Benchmark for TmNi4B (P6/mmm)

### Lattice constant a
| source | value | notes |
|---|---|---|
| PBE | 4.929 Å | calculated |
| measured | 4.96 Å | 298 K |

### Volume
| source | value | notes |
|---|---|---|
| PBE | 12.15 Å³/atom | calculated |
| r2SCAN | 11.87 Å³/atom | calculated |
| measured | 12.28 Å³/atom | diffraction |

### Lattice constant c
| source | value | notes |
|---|---|---|
| PBE | 6.93 Å | calculated |
| measured | 6.917 Å | 298 K |